Simulation summary

| crystal | space group | system | method | remark | result | measured |
|---|---|---|---|---|---|---|
| Ba2ZnSeO6 | Fm-3m | - | PBEsol | - | formation enthalpy -1.88 eV/atom | - |
| monoclinic LiScSTe | Cc, No. 9 | - | PBEsol | - | lowest optical phonon frequency at Γ (imaginary shown as negative) 50.11 1/cm; mean clamped-ion dielectric constant 5.765; directionally averaged long-wavelength refractive index 2.401 | - |
| tetragonal LaCu2GaGe | I4mm, No. 107 | - | PBEsol | without LO-TO splitting | highest-frequency Γ mode without LO–TO splitting 217 1/cm | - |
| trigonal Ti2SnSSe5 | P3m1, No. 156 | - | rVV10 | - | formation enthalpy -0.84 eV/atom | - |
| cubic SiF4 | I-43m, No. 217 | - | HSE06+D3 | - | calculated energy gap 10.25 eV | - |
| hexagonal ordered GaSe0.75S0.25 | P6_3mc, No. 186 | biaxial ε_∥ = +1.2%, (0001) plane | HSE06+D3(BJ) | without LO-TO splitting | highest-frequency Γ mode without LO–TO splitting 336 1/cm | unstrained GaSe0.75S0.25 (alloy, P-6m2): highest zone-centre phonon 324.9 cm⁻¹ (300 K, Raman scattering) |
| monoclinic Ca2Cu3Ga | Cm, No. 8 | - | HSE06 | - | formation enthalpy -0.21 eV/atom | - |
| hexagonal ReRh3 | P6_3/mmc, No. 194 | - | PBEsol | - | mean atomic volume 13.7 Å^3/atom | - |
| rhombohedral Zn5S3SeTe | R3m, No. 160 | - | PBEsol | - | C33 128.9 GPa; C44 24.90 GPa; Poisson's ratio (Hill) 0.306; polycrystalline longitudinal elastic wave velocity v_l 4.702 km s⁻¹; aggregate shear-wave velocity V_S 2.488 km s⁻¹; θ_D from elastic constants 297.9 K | - |
| trigonal ordered Sr0.5Ca0.5Si2 | P-3m1, No. 164 | - | r²SCAN | - | calculated energy gap 0.00 eV | - |
| orthorhombic Ag2IrCuAl2 | F222, No. 22 | - | LDA | doubtful: it includes the strain energy of another functional's geometry | formation enthalpy -0.14 eV/atom | - |
| CaAl2Si2 | P63/mmc | - | PET-OMAD-S (machine-learned potential) | - | lowest optical phonon frequency at Γ (imaginary shown as negative) 73.98 1/cm | - |
| orthorhombic Cd3BeSeTe3 | Pmm2, No. 25 | cell parameters taken from Hg3BeSeTe3 | ωB97X | - | calculated energy gap 5.80 eV | - |
| orthorhombic Y2IrSi | Amm2, No. 38 | - | PBEsol | - | lowest optical phonon frequency at Γ (imaginary shown as negative) 91.93 1/cm | - |
| orthorhombic TaNb2MoP4 | Pmm2, No. 25 | - | PBEsol | without LO-TO splitting | highest-frequency Γ mode without LO–TO splitting 413 1/cm | - |
| rock salt ZrC | - | - | r²SCAN | - | near-Fermi-level density of states (DOS, window half-width ≈ 0.2 eV) 0.133 states/eV per atom; G_H 173.2 GPa; Hill-averaged Young's modulus 415.6 GPa; C11 476.3 GPa; C12 107.9 GPa; C44 166.2 GPa | shear modulus 170 GPa (single crystal), Young's modulus 390 GPa (cubic, 300 to 700 K), C11 472 GPa (rock salt, single crystal), C12 98.7 GPa (rock salt, single crystal), C44 159.3 GPa (rock salt, single crystal) |